Simulation summary

We ran HSE06 on RbPtO$_6$I (P312, trigonal) and found that its theoretical energy gap is 3.85 eV.
When BaNiRhP$_2$ (I$\bar{4}$m2, tetragonal) is calculated with HSE06 (remark: without LO-TO splitting), the top zone-centre optical mode is 367 cm⁻¹.
When Al2SiGeTe6 (Cm) is calculated with LDA, the heat of formation is -0.26 eV/atom.
When AuAl (P4/nmm, tetragonal) is calculated with PBEsol, the atomic volume is 16.5 Å³/atom.
We ran HSE06 on TaNbV$_4$ (F$\bar{4}$3m, cubic) and found that its theoretical energy gap is 0.00 eV.
We ran r2SCAN+D3(BJ)+SOC on ZrNbSb (I4/mmm) and found that its heat of formation is -0.66 eV/atom.
We ran r²SCAN on Zr2As (I4/mmm) (+1% uniaxial strain along [001]) and found that its theoretical energy gap is 0.00 eV.
When full-Heusler MnIr$_2$Al is calculated with r²SCAN, the density of states within about 0.2 eV of the Fermi energy is 0.562 states/eV per atom, the avg. Fermi velocity v$_F$ is 3.367 10⁵ m/s, the spin polarisation in the vicinity of the Fermi level is 88.16 % and the maximum site-projected spin moment is 3.704 μB.
We ran HISS on Au$_2$InAlSe$_4$ (I$\bar{4}$, tetragonal) and found that its theoretical energy gap is 0.85 eV.
When Sc2Pt2Ni2ZnIn (P-4m2) is calculated with HSE06, the atomic volume is 15.7 Å³/atom.
We ran HSE06 on InGaZnO$_4$ (R3m, rhombohedral) (+2% [0001] uniaxial strain) and found that its theoretical energy gap is 2.92 eV. Experimentally, unstrained InGaZnO4 (phase not stated) has a band gap of 3.4 eV.
We ran PBEsol on SnSi$_5$C$_6$ (Pmm2, orthorhombic) and found that its theoretical minimum direct energy gap is 0.889 eV.
We ran LDA on Heusler Co$_2$MnGa (+0.8% [110] uniaxial strain) and found that its magnetic moment per atom is 1.02 μ_B/atom. In the lab, unstrained Co2MnGa (L21 full Heusler (Cu2MnAl type), Fm-3m) shows a saturation moment per atom of 1.012 μB (magnetometry).
We ran MACE-MPA-0 (machine-learned potential) on LaBiO2Se (P21/m) (+1.5% uniaxial strain along [001]) and found that its atomic volume is 21.6 Å³/atom.
We ran HSE06 on MoV2B6 (P6/mmm) (remark: doubtful: it includes the strain energy of another functional's geometry) and found that its heat of formation is -0.63 eV/atom.
When K$_2$CdThTe$_3$S (Pm, monoclinic) is calculated with PBEsol, the directional harmonic mean hole mass ⟨1/m$_h$*⟩⁻¹ is 0.617 mₑ, the modulus of rigidity (Hill average) is 11.58 GPa, the Hill-averaged Young's modulus is 29.11 GPa, the highest Γ-point phonon frequency of the simulation cell is 357.2 cm⁻¹, the Voigt-Reuss-Hill Poisson ratio ν$_{VRH}$ is 0.257 and the isotropic aggregate V$_P$ is 2.658 km s⁻¹.
We ran r2SCAN+SOC on Hf$_3$ScN (Cmcm, orthorhombic) (remark: doubtful: it includes the strain energy of another functional's geometry) and found that its heat of formation is -0.77 eV/atom.
When BaMg (Pmma, orthorhombic) is calculated with HSE06, the theoretical energy gap is 0.00 eV.
We ran CHGNet 0.3.0 (machine-learned potential) on AgAlSe$_2$ (P3m1, trigonal) and found that its atomic volume is 22.1 Å³/atom. Experiment gives AgAlSe2 (I-42d) a volume of 23.83 Å³/atom (diffraction).
When Zn2CdTeO6 (R3) is calculated with r²SCAN (remark: without LO-TO splitting), the top zone-centre optical mode is 704 cm⁻¹.
When CoRu3Pd4Si4 (I-42m) is calculated with PBEsol+DMFT, the largest long-lived d-shell local moment in the paramagnetic state is 0.617 μB, the largest unscreened (instantaneous) d-shell local moment is 1.527 μB and the ratio of the quasiparticle effective mass to the band mass is 1.407.
We ran r2SCAN+D3(BJ) on TiO$_2$ (Fd$\bar{3}$m, cubic) and found that its mean electronic dielectric constant ε$_∞$ is 2.983, its orientationally averaged refractive index in the long-wavelength limit is 1.727 and its birefringence Δn (n$_e$ − n$_o$) is 0.000. Measurements on TiO2 (phase not stated) find a refractive index of 2.58. Measurements on TiO2 (rutile, P42/mnm) find an electronic permittivity of 7.37 (weighted mean over directions) and a size of the birefringence of 0.28 (at 589 nm).
We ran PBEsol on Zr$_3$HfSi$_4$ (Pm, monoclinic) and found that its atomic volume is 17.1 Å³/atom.
We ran BEEF-vdW on In$_2$NP (P3m1, trigonal) and found that its theoretical energy gap is 0.00 eV.